Relaxed structures from a DFT study of vanadium (V, which isn't a vacancy) on Al's site in AlP (F-43m)

They can include metastable forms and reference structures, such as a clean host or a free molecule. Learned potentials proposed many of the starting structures, and made any amorphous part.

A periodic cell (Al26P27V, charge -4), relaxed in DD-RSH-CAM:
54
Lattice="-8.2175 0 8.2175 0 8.2175 8.2175 -8.2175 8.2175 0" pbc="T T T"
Al -5.5 8.223 2.735
P -4.098 4.096 4.117
P -6.843 6.84 4.11
P -9.576 9.578 4.12
Al -10.944 5.454 5.496
Al -5.487 5.471 5.496
Al -8.194 8.201 5.49
Al -10.934 10.926 5.504
P -6.833 4.094 6.845
P -6.828 9.604 6.844
P -9.57 6.842 6.867
P -4.092 6.836 6.857
P -12.328 9.571 6.862
P -9.577 12.329 6.858
V -8.226 0.026 8.215
Al -8.204 5.438 8.232
Al -10.939 8.2 8.237
Al -5.475 8.203 8.214
Al -8.207 10.948 8.231
Al -13.716 10.924 8.272
Al -10.905 13.705 8.259
P -9.586 4.089 9.61
P -12.328 6.844 9.592
P -6.838 6.848 9.586
P -15.04 9.568 9.61
P -9.587 9.595 9.615
P -4.089 9.576 9.591
P -12.32 12.329 9.58
P -6.836 12.333 9.592
P -9.559 15.061 9.588
Al -16.379 10.914 10.946
Al -8.239 13.705 10.938
Al -10.913 16.38 10.945
Al -10.936 5.471 10.953
Al -8.212 8.198 10.969
Al -5.485 10.929 10.951
Al -10.947 10.963 10.982
Al -13.694 13.671 10.962
P -9.581 6.838 12.34
P -12.319 9.58 12.327
P -6.837 9.579 12.337
P -15.074 12.331 12.319
P -9.564 12.335 12.348
P -12.318 15.074 12.336
Al -10.93 8.219 13.711
Al -8.246 10.922 13.719
Al -13.688 10.96 13.685
Al -16.394 13.703 13.73
Al -13.722 16.377 13.73
P -9.616 9.589 15.035
P -12.324 12.327 15.088
P -15.085 15.065 15.084
Al -10.924 10.928 16.4
Al -13.732 13.713 16.407

A periodic cell (Al26P27V, charge -3, net moment 5 μB), relaxed in DD-RSH-CAM:
54
Lattice="-8.2175 0 8.2175 0 8.2175 8.2175 -8.2175 8.2175 0" pbc="T T T"
Al -5.48 2.743 2.737
P -4.109 4.117 4.109
P -6.839 6.846 4.109
P -9.589 9.592 4.109
Al -5.49 5.465 5.495
Al -8.212 8.208 5.474
Al -10.952 10.963 5.483
P -4.108 6.848 6.844
P -9.589 6.853 6.845
P -12.326 9.591 6.845
P -6.849 9.599 6.847
P -9.59 12.343 6.845
P -6.854 4.096 6.858
V -8.231 0.092 8.201
Al -8.218 5.481 8.217
Al -10.96 8.208 8.223
Al -5.475 8.209 8.211
Al -13.693 10.938 8.246
Al -8.218 10.971 8.216
Al -10.951 13.702 8.241
P -9.578 4.097 9.579
P -12.324 6.846 9.596
P -6.849 6.853 9.587
P -9.586 9.598 9.587
P -4.109 9.588 9.592
P -12.323 12.332 9.585
P -6.846 12.339 9.589
P -9.602 15.045 9.606
P -14.987 9.621 9.668
Al -10.939 5.464 10.947
Al -10.944 16.405 10.949
Al -13.68 8.227 10.97
Al -8.223 8.208 10.963
Al -16.408 10.94 10.959
Al -10.963 10.946 10.969
Al -13.695 13.692 10.959
Al -8.238 13.703 10.953
P -9.59 6.847 12.33
P -12.326 9.578 12.326
P -6.843 9.589 12.327
P -15.067 12.332 12.329
P -9.579 12.334 12.323
P -12.326 15.068 12.326
Al -10.973 8.226 13.683
Al -13.683 10.947 13.691
Al -8.24 10.944 13.691
Al -16.408 13.702 13.704
Al -10.956 13.69 13.696
Al -13.705 16.404 13.708
P -9.684 9.648 14.967
P -12.328 12.333 15.073
P -15.041 15.042 15.055
Al -10.962 10.942 16.413
Al -13.696 13.699 16.418

A periodic cell (Al26P27V, charge -4, net moment 4 μB), relaxed in DD-RSH-CAM with forces of up to 0.11 eV/Å left:
54
Lattice="-8.2175 0 8.2175 0 8.2175 8.2175 -8.2175 8.2175 0" pbc="T T T"
P -4.109 4.111 4.11
P -6.838 6.848 4.106
P -9.586 9.592 4.108
Al -10.952 5.473 5.482
Al -5.492 5.463 5.494
Al -8.208 8.204 5.476
Al -10.945 10.955 5.487
P -4.107 6.849 6.843
P -9.589 6.858 6.849
P -12.327 9.592 6.848
P -6.843 9.605 6.839
P -9.588 12.341 6.85
P -6.852 4.103 6.854
V -8.234 0.104 8.198
Al -8.217 5.479 8.216
Al -10.957 8.206 8.228
Al -5.479 8.206 8.207
Al -13.701 10.938 8.246
Al -8.218 10.96 8.216
Al -10.944 13.697 8.24
P -9.579 4.104 9.583
P -12.325 6.845 9.597
P -6.849 6.859 9.584
P -9.592 9.604 9.595
P -4.109 9.588 9.59
P -12.325 12.334 9.585
P -6.848 12.336 9.585
P -9.592 15.041 9.599
P -14.987 9.625 9.67
Al -8.235 13.697 10.95
Al -10.933 16.401 10.942
Al -10.937 5.462 10.95
Al -5.481 5.476 10.955
Al -13.684 8.224 10.969
Al -8.226 8.205 10.962
Al -16.407 10.941 10.957
Al -10.96 10.949 10.974
Al -5.487 10.953 10.953
P -9.588 6.848 12.332
P -12.327 9.577 12.327
P -6.844 9.589 12.327
P -15.067 12.34 12.321
P -9.579 12.342 12.329
P -12.326 15.075 12.326
Al -10.967 8.222 13.683
Al -8.24 10.945 13.692
Al -13.686 10.951 13.686
Al -16.41 13.695 13.707
Al -13.715 16.399 13.716
P -9.688 9.655 14.963
P -12.326 12.336 15.074
P -15.051 15.037 15.061
Al -10.956 10.943 16.415
Al -13.703 13.694 16.418
